Calculated properties

According to r2SCAN+rVV10, CsSrH3 in Pm-3m has a ΔHf of -0.50 eV/atom. At the r2SCAN+rVV10 level, OsTeSe in #198 shows a ΔHf of -0.20 eV/atom. At the r2SCAN+U level, tetragonal Ba₂YCu₃O₆ shows a ΔHf of -2.19 eV/atom. At the HSE06 hybrid DFT level, CsLa(SeO₃)I₂ in #11 shows a ΔHf of -1.87 eV/atom. At the r2SCAN+rVV10 level, CuAu₃Ga₃AlTe₈ in #3 shows a ΔHf of -0.26 eV/atom. According to r2SCAN+rVV10, Dy₅S₇ in #12 has a ΔHf of -2.43 eV/atom. At the r2SCAN meta-GGA level, NiGe2O6 in P42/mnm shows a ΔHf of -1.45 eV/atom. According to HSE06 hybrid DFT, La₂BeB₂O₇ in #113 has a ΔHf of -3.08 eV/atom. According to HSE06 hybrid DFT, K7Cu5Si5H10 in P321 has a ΔHf of 0.04 eV/atom. According to r2SCAN meta-GGA, TiNbO₃N in #1 has a ΔHf of -2.60 eV/atom. At the r2SCAN meta-GGA level, Y₆Al₂C in #225 shows a ΔHf of -0.38 eV/atom. At the r2SCAN meta-GGA level, NbTe2 in C2/m shows a ΔHf of -0.51 eV/atom. At the r2SCAN meta-GGA level, α-Al shows a ΔHf of 0.00 eV/atom. At the r2SCAN meta-GGA level, Be2AlF7 in R-3 shows a ΔHf of -3.64 eV/atom. At the r2SCAN meta-GGA level, CuBe3AlO5 in P63mc shows a ΔHf of -2.70 eV/atom. According to r2SCAN meta-GGA, LaAl₂Si₂ in #164 has a ΔHf of -0.46 eV/atom. At the r2SCAN meta-GGA level, Al2Mo3O8 in P63mc shows a ΔHf of -2.43 eV/atom. According to HSE06 hybrid DFT, Cs₂Cu₂SnSe₄ in #72 has a ΔHf of -0.78 eV/atom. According to r2SCANh, Zn3As2 in Pnn2 has a ΔHf of -0.22 eV/atom. In the lab, Zn3As2 (tetragonal) shows a formation enthalpy of -134.7 kJ/mol (298 K). At the r2SCAN+D4 level, MoC₂ in #194 shows a ΔHf of 0.80 eV/atom. At the PBE0 level, CsReO₄ in #146 shows a ΔHf of -1.88 eV/atom. Measurements on CsReO4 (Pnma) find a formation enthalpy of -1076 kJ/mol (298 K). At the r2SCAN+rVV10 level, CsKI2 in P4/mmm shows a ΔHf of -1.69 eV/atom. According to r2SCAN+U, MgNi3O4 in Pm-3m has a ΔHf of -1.70 eV/atom. According to r2SCAN meta-GGA, UO₃ in #221 has a ΔHf of -3.22 eV/atom. Experiment gives it a formation enthalpy of -1209 kJ/mol (298.15 K, evaluated calorimetric data). According to r2SCAN meta-GGA, Sn₃Ge in #115 has a ΔHf of 0.04 eV/atom. According to r2SCAN+rVV10, K2ThS3 in C2/m has a ΔHf of -1.99 eV/atom. According to r2SCAN meta-GGA, Zn₁₆Zr₁₅TiN₃₂ in #6 has a ΔHf of -1.07 eV/atom. At the DFT (PBEsol) level, HfZr2TiReOs3 in P4mm shows a ΔHf of -0.50 eV/atom. At the r2SCAN+rVV10 level, KNaCl2 in R-3m shows a ΔHf of -2.20 eV/atom. At the HSEsol level, Se₃S in #152 shows a ΔHf of 0.03 eV/atom. According to r2SCAN meta-GGA, La2Pd4Al5 in Fmmm has a ΔHf of -0.85 eV/atom. According to r2SCAN meta-GGA, SrTe2 in Pa-3 has a ΔHf of -1.26 eV/atom.